{"formula": "Ti", "sg": "P6/mmm", "xc": "PET-MAD-S 1.6 (machine-learned potential)", "frequency of the lowest Γ-point optical mode (negative values denote imaginary frequencies) [cm^-1]": 146.2}
{"formula": "FeCoPdNi", "sg": "Pmmm", "xc": "r2SCAN", "net spin moment [μB/atom]": 1.4, "expt.": "Fe0.25Co0.25Ni0.25Pd0.25 (alloy, Fm-3m): saturation moment per atom = 1.458 μB (50 K, isothermal magnetization curve)"}
{"formula": "HfZrN", "sg": "Cmmm", "case": "ε_[010] = -1%, uniaxial", "xc": "vdW-DF-cx", "volume per atom [Å³ per atom]": 15}
{"formula": "LuSi2TaO8", "sg": "I-4m2", "xc": "PBE", "computed direct gap E_g,dir [eV]": 3.793}
{"formula": "AgFeOS", "sg": "R3m", "xc": "PBE", "net spin moment [μB/atom]": 0.6}
{"formula": "ordered CdS0.6Se0.4", "sg": "I-4m2", "xc": "AM05", "ΔH_f [eV/atom]": -0.6}
{"formula": "CdZnO2", "sg": "P3m1", "xc": "PBE", "arithmetic mean of the Voigt and Reuss shear moduli [GPa]": 26.25, "aggregate Young's modulus Y (VRH) [GPa]": 72.62, "stiffness matrix element C11 [GPa]": 133.7, "stiffness matrix element C12 [GPa]": 80.52, "stiffness matrix element C13 [GPa]": 83.16, "stiffness matrix element C33 [GPa]": 180.3}
{"formula": "ScYTa2O8", "sg": "C2", "xc": "HSE03", "computed band gap [eV]": 5.2}
{"formula": "Ag6GeCrS8", "sg": "Pm", "xc": "PBEsol", "ΔH_f [eV/atom]": -0.2}
{"formula": "AlSi2NbO8", "sg": "I-4m2", "xc": "PBE", "remark": "doubtful: it includes the strain energy of another functional's geometry", "ΔH_f [eV/atom]": -2.7}
{"formula": "ordered Ta0.5Nb0.5N", "sg": "P-62m", "case": "under +1.5% shear between [1-100] and [0001]", "xc": "PBE", "computed band gap [eV]": 0.0}
{"formula": "MnNi3F8", "sg": "P2/m", "case": "-1.6% isotropic strain within the (001) plane", "xc": "PBEsol", "net spin moment [μB/atom]": 0.2}
{"formula": "PaOBr3", "sg": "C2/m", "case": "under +3.6% shear between [100] and [010]", "xc": "HSE06", "computed direct gap E_g,dir [eV]": 3.144}
{"formula": "LaTaO4", "sg": "R-3m", "xc": "PBE", "volume per atom [Å³ per atom]": 13, "expt.": "LaTaO4 (Cmc21): volume = 13.61 Å³/atom (diffraction)"}
{"formula": "TaP", "sg": "P-6m2", "xc": "PET-OMAD-S (machine-learned potential)", "stiffness matrix element C44 [GPa]": 191.0}
{"formula": "cadmoselite (CdSe)", "xc": "PBEsol", "unit-cell edge length a [Å]": 4.308, "unit cell dimension c [Å]": 7.030, "density ρ [g/cm³]": 5.624, "mean nearest-neighbour (NN) spacing [Å]": 2.636, "expt.": "a = 4.3, c = 7.002 Å (wurtzite), density = 5.66 g/cm³ (cadmoselite, wurtzite type, X-ray density)"}
{"formula": "Sc7InN8", "sg": "C2/m", "case": "+0.75% uniaxial strain along [010]", "xc": "LDA", "hole conductivity effective mass (directional harmonic mean) [m_e]": 0.368}
{"formula": "B2 FeCo", "xc": "PBEsol", "volume per atom [Å³ per atom]": 11, "expt.": "volume = 11.66 Å³/atom (diffraction)"}
{"formula": "ordered Sn0.125Si0.875C", "sg": "Pm", "xc": "LDA", "computed direct gap E_g,dir [eV]": 1.743}
{"formula": "SnSi3O8", "sg": "C2/m", "xc": "GLLB-SC", "hole conductivity effective mass (directional harmonic mean) [m_e]": 1.515}
{"formula": "MnCl3", "sg": "P3212", "xc": "r2SCAN+rVV10", "remark": "not the ground state; doubtful: the cells may differ in a second way, such as a distortion that only some of them made, so their differences needn't come from the stated change", "volume per atom [Å³ per atom]": 23}
{"formula": "RuSi2", "sg": "Fm-3m", "case": "lattice fixed to that of CoSi2", "xc": "AM05", "remark": "without LO-TO splitting", "highest optical phonon frequency at Γ [cm^-1]": 404}
{"formula": "AgBiF4", "sg": "Cmmm", "xc": "PBEsol", "electron band mass [m_e]": 0.78}
{"formula": "HfTaNbN3", "sg": "P21/m", "case": "ε_[100] = -2.4%, uniaxial", "xc": "PBEsol", "volume per atom [Å³ per atom]": 11}